Simulation summary

With r2SCAN, we obtain for a (100)-cut slab of WMoSi4 (thickness ≈ 8 Å, indexed as {001} in the underlying tetragonal cell, As substituted for the outermost Si) a density of states within about 0.2 eV of the Fermi level of 0.707 states/eV per atom.

With HSEsol, we obtain for rhombohedral Ga4P2AsSb(11-20) (space group R3m, #160) (10.2 Å thin film) an ionization potential of 5.25 eV.

Experiment gives TeI (P-1) a band gap of 1.3 eV (α, single crystal, electrical conductivity vs temperature). With PBE0@PBE, we obtain for α-tellurium(I) iodide (space group P-1, #2) a calculated band gap of 1.83 eV.

With PBE+D3(BJ), we obtain for a (001)-cut slab of SrH2 (strontium dihydride) (thickness ≈ 14 Å) a calculated band gap of 3.02 eV.

With PBEsol, we obtain for rhombohedral BaAg4Sb2 (space group R-3m, #166) a lattice constant a of 4.709 Å and a lattice constant c of 25.95 Å.

Calculations on a sheet of PAsO4 (space group Pnma) (3 layers) with HSE06@PBE yield an ionization potential of 10.04 eV.

Calculations on FeB-type hafnium monosilicide(001) (space group Pnma, #62) (7.9 Å thin film) with PBE yield a density of states within about 0.2 eV of the Fermi level of 0.765 states/eV per atom.

Calculations on monoclinic Sc3B2Al3N8 (space group Pm, #6) with LDA yield a mean electron effective mass of 0.52 electron masses.

In the lab, bulk GaAs (zincblende, F-43m) shows a band gap of 1.4 eV. With r2SCAN, we obtain for the (0001) facet of rhombohedral GaAs (gallium monoarsenide) (space group R-3m, #166) (20.0 Å thin film) a calculated band gap of 0.00 eV.

Calculations on monoclinic Na2ZnHfO4(010) (space group C2/m, #12) (4.7 Å thin film) with r2SCAN yield an electron affinity of 2.49 eV.

Calculations on the (11-20) surface of FePd (space group R-3m) (6.8 Å film) with PBE yield a work function of 4.38 eV.

Calculations on malayaite (CaSnSiO5) with r2SCAN yield a calculated widest gap near the Fermi level of 4.196 eV and a calculated gap between filled and empty levels of 4.196 eV.

Calculations on monoclinic SeS (selenium monosulfide) (space group C2, #5) with PBE+D3(BJ) yield a formation energy of -0.01 eV per atom.

Calculations on hexagonal CaHgOS (space group P63mc, #186) (with +1.6% equibiaxial strain parallel to (0001) in the ordered crystal's frame) with WC yield a calculated widest gap near the Fermi level of 0.805 eV and a calculated gap between filled and empty levels of 0.805 eV.

Calculations on the (100) surface of LaIr2Si2 (space group P4/nmm) (6.3 Å film) with PET-OMat-S (machine-learned potential) yield a surface energy of 1.41 J/m².

Calculations on the V_{O}[0] defect (site 2 of 4) in tetragonal HfZr3O8 (space group P-4m2, #115) (48-atom supercell) with PBEsol yield a largest shift of a host atom of 0.192 Å.

With PET-OMat-S (machine-learned potential), we obtain for the La_{Sr} defect in hexagonal SrPd5 (space group P6/mmm, #191) (on 1 of 6 sublattice sites) a substitution energy of -1.38 eV.

Experiment gives K2As2SnS6 (P-3) an optical gap of 1.89 eV (at an unstated temperature, by diffuse reflectance, on a powder). Calculations on trigonal K2As2SnS6 (space group P-3, #147) with HSE06@PBE yield a calculated band gap of 2.19 eV.

Calculations on the (100) surface of CoPtSi2 (space group Pmn21) (5.1 Å film) with PBEsol yield a work function of 4.87 eV.

With HSE06, we obtain for triclinic HfZrTi2O8 (space group P1, #1) (remark: doubtful: it includes the strain energy of another functional's geometry) an energy of mixing from ZrTiO4 and HfTiO4 in the Pc structure of 0.192 meV/atom.

With MACE-MPA-0 (machine-learned potential), we obtain for tetragonal LiAlSi(001) (space group P4/nmm, #129) (6.6 Å thin film) a surface energy of 0.44 J/m².

Calculations on orthorhombic W2NbVO8 (space group Cmm2, #35) with r2SCAN yield a density of states within about 0.4 eV of the Fermi level of 0.271 states/eV per atom, a spin polarisation near the Fermi level of 8.16 % and a largest spin moment on one atom of 1.723 μB.

Calculations on tetragonal InGa4As4P (space group I-4, #82) with r2SCAN (remark: doubtful: it includes the strain energy of another functional's geometry) yield an energy of mixing from InGa4As5 and InGa4P5 in the I-4 structure of 3.772 meV/atom.

When WTe2 (6-layer polytype, Pmn21) is measured, the band gap is 0.03 eV (film, doped, 2 layers, 10 K, ARPES). With LDA, we obtain for a 2D sheet of 2H-tungsten(IV) telluride (layer count 2) a calculated band gap of 1.01 eV.

With HSE06, we obtain for tetragonal Mg4CdS5 (space group I-4m2, #119) a calculated smallest direct gap of 3.826 eV.

With LDA, we obtain for a 2D sheet of trigonal InPN2 (space group P3m1, #156) (number of layers: 1) (remark: doubtful) a work function of 5.13 eV.

Calculations on rhombohedral ScInN2(10-10) (space group R-3m, #166) (5.6 Å thin film) with PBEsol yield a work function of 4.64 eV.

Calculations on orthorhombic Ba2CuO3 (space group Immm, #71) with PBE (remark: doubtful: it includes the strain energy of another functional's geometry) yield a formation energy of -1.94 eV per atom.

Calculations on rhombohedral AgAl(11-20) (space group R-3m, #166) (10.2 Å thin film) with optB88-vdW yield a surface energy of 0.88 J/m².

With PET-OMat-S (machine-learned potential), we obtain for In2Al3As5 (space group R3m) a formation energy of -0.35 eV per atom.

With r²SCAN+D3(BJ)-ATM, we obtain for the V_{Si}[0] defect in monoclinic Ru2GeSi (space group P21, #4) (32-atom supercell, referenced to the pure elements) (remark: doubtful: it includes the strain energy of another functional's geometry) a formation energy of 3.32 eV.

As measured, GaN (P63mc) has an electron affinity of 4.1 eV. With HSE06@PBE, we obtain for the (11-20) facet of rhombohedral GaN (gallium mononitride) (space group R-3m, #166) (9.4 Å thin film) an electron affinity of 3.50 eV.